Calculated properties

Calculations on KrF2 [I4/mmm] (at 4 GPa) with PBEsol+D3(BJ) yield a volume of 15.3 Å³ per atom.
Calculations on orthorhombic RbKLi<sub>2</sub>Cd<sub>2</sub>Te<sub>4</sub> [No. 21] with HSE06 hybrid DFT yield a volume of 32.3 Å³ per atom.
With PET-MAD-S 1.6 (machine-learned potential), we obtain for InGa3PSb3 [Amm2] (+3% biaxial strain in the (100) plane) a volume of 29.2 Å³ per atom.
With r2SCAN meta-GGA, we obtain for rhombohedral Al<sub>5</sub>N<sub>3</sub>PAs [No. 160] (P = 5 GPa) a volume of 13.7 Å³ per atom.
With GFN1-xTB (tight binding), we obtain for orthorhombic In<sub>2</sub>GaAlN<sub>4</sub> [No. 44] a volume of 15.1 Å³ per atom.
With DFT (PBEsol), we obtain for triclinic CrAl<sub>2</sub>S<sub>4</sub> [No. 2] a volume of 16.9 Å³ per atom.
Calculations on W2RuAg [Pmm2] (at 4 GPa) with BEEF-vdW yield a volume of 15.5 Å³ per atom.
Calculations on FeRh3 [P63/mmc] with MACE-MPA-0 (machine-learned potential) (remark: not the ground state) yield a volume of 13.8 Å³ per atom.
Calculations on monoclinic TlHCl<sub>2</sub> [No. 11] with r2SCAN+rVV10 (remark: doubtful: it relaxed to a cell whose proportions differ from the given one's by over 8%) yield a volume of 24.5 Å³ per atom.
With DFT (PBEsol), we obtain for wurtzstannite Cu<sub>2</sub>HgGeS<sub>4</sub> (+1.5% (010) biaxial strain) a volume of 19.9 Å³ per atom. Experiment gives unstrained Cu2HgGeS4 (I-42m) a volume of 19.84 Å³/atom (diffraction).
Calculations on orthorhombic Rb<sub>2</sub>Cu<sub>2</sub>STe [No. 38] (under uniaxial strain of +3% in the [010] direction) with DFT (PBEsol) yield a volume of 33.8 Å³ per atom.
With vdW-DF-cx, we obtain for tetragonal sulfur [No. 136] (remark: doubtful: the k-mesh, or the interpolation on it, may be too coarse) a volume of 21.9 Å³ per atom. Experimentally, S (Fddd) has a volume of 25.78 Å³/atom (diffraction).
Calculations on trigonal Ta<sub>3</sub>MoN<sub>2</sub> [No. 156] (-1.5% (0001) biaxial strain) with HISS+SOC yield a volume of 12.8 Å³ per atom.
With DFT (PBEsol), we obtain for Heusler MnRu<sub>2</sub>Sb a volume of 14.6 Å³ per atom.
Calculations on orthorhombic Fe<sub>3</sub>Rh<sub>2</sub>PdNi<sub>6</sub> [No. 25] with HSE12s (remark: doubtful: the cell isn't fully relaxed) yield a volume of 13.1 Å³ per atom.
Calculations on Hf6P2As [P-62m] with DFT (PBEsol) yield a volume of 17.9 Å³ per atom.
Calculations on Zn2Cd3SSe4 [Imm2] with PET-MAD-S 1.6+D3(BJ) (machine-learned potential) yield a volume of 25.1 Å³ per atom.
With HSE06 hybrid DFT, we obtain for 2H-BaNiO3 [P63/mmc] (+2% biaxial strain in the (0001) plane) a volume of 13.7 Å³ per atom. Experiment gives unstrained BaNiO3 (P63/mmc) a volume of 13.20 Å³/atom (diffraction).
Calculations on TaWS5 [C2/c] (at 4.5 GPa) with mBEEF yield a volume of 20.4 Å³ per atom.
Calculations on PtPdSi [P4/nmm] with PET-OMAD-S (machine-learned potential) yield a volume of 14.7 Å³ per atom.
With vdW-DF-cx, we obtain for GeS [Imma] a volume of 27.4 Å³ per atom. Measurements on GeS (Pnma) find a volume of 20.48 Å³/atom (diffraction).
Calculations on rhombohedral Cd<sub>2</sub>Hf<sub>7</sub>O<sub>16</sub> [No. 148] with r2SCAN meta-GGA yield a volume of 12.1 Å³ per atom.
Calculations on monoclinic MnAg<sub>10</sub> [No. 12] with DFT (PBEsol) yield a volume of 16.4 Å³ per atom.
Calculations on Cs2InSb [P21/m] (-0.5% uniaxial strain along [010]) with HSE06 hybrid DFT yield a volume of 49.9 Å³ per atom.